ωB97X predicts that triclinic BiPS4Te2 [#1] has a calculated smallest valence-to-conduction band gap at the same k-point of 6.466 eV.

HSE06+D3 gives monoclinic GaIn2Se2Te [#8] (-2% uniaxial deformation along [100]) a calculated smallest valence-to-conduction band gap at the same k-point of 1.294 eV.

DD-r2SCANH predicts that C22H12N2O2S [P-1] has a calculated smallest valence-to-conduction band gap at the same k-point of 2.507 eV.

DD-r2SCANH gives rhombohedral Br3Li3MoO3 [#146] a calculated smallest valence-to-conduction band gap at the same k-point of 4.293 eV.

GW (G0W0 from PBE) predicts that CuPt-ordered AsGa2P [#160] (pressure: 2 GPa) has a calculated smallest valence-to-conduction band gap at the same k-point of 1.948 eV. In the lab, GaP0.5As0.5 (alloy, F-43m) shows a smallest direct gap of 2.04 eV (polycrystal, 1e+17 carriers per cm³, 300 K, electroreflectance).

B3LYP gives BaHfAsPO8 [Cm] (+1.6% biaxial strain in the (100) plane) a calculated smallest valence-to-conduction band gap at the same k-point of 6.688 eV.

DD-PBE0 predicts that trigonal Ba3Nb4O15Sr2 [#156] has a calculated smallest valence-to-conduction band gap at the same k-point of 4.530 eV.

GW (G0W0 from HSE06) predicts that rhombohedral NaS2Sc [#166] has a calculated smallest valence-to-conduction band gap at the same k-point of 4.783 eV.

PBEsol gives orthorhombic BaCu2Se2 [#62] a calculated smallest valence-to-conduction band gap at the same k-point of 0.587 eV. When BaCu2Se2 (Pnma) is measured, the band gap is 1.63 eV (diffuse reflectance).

HSE06 gives tetragonal B7NP6 [#119] (under biaxial strain of -1.5% in the (001) plane) a calculated smallest valence-to-conduction band gap at the same k-point of 1.337 eV.

r2SCAN gives Au2HgSiS2Se2 [Fmm2] (remark: doubtful: the gap is so narrow that the bands may be crossed or inverted) a calculated smallest valence-to-conduction band gap at the same k-point of 0.068 eV.

HSE06 predicts that MgHg3S2Se2 [R3m] has a calculated smallest valence-to-conduction band gap at the same k-point of 0.503 eV.

HSE06 predicts that monoclinic BiLuO7Si2 [#5] has a calculated smallest valence-to-conduction band gap at the same k-point of 5.008 eV.

CAM-B3LYP gives CB4Cl6O [R3m] (+4.5% shear strain between [11-20] and [0001]) a calculated smallest valence-to-conduction band gap at the same k-point of 8.600 eV.

GW (G0W0 from r2SCAN) gives orthorhombic Al4CO4 (aluminum tetraoxycarbide) [#36] a calculated smallest valence-to-conduction band gap at the same k-point of 6.221 eV and a median of the optical transition energies of 11.71 eV.

LDA gives monoclinic C9H3Br2NO2S [#15] a calculated smallest valence-to-conduction band gap at the same k-point of 2.553 eV.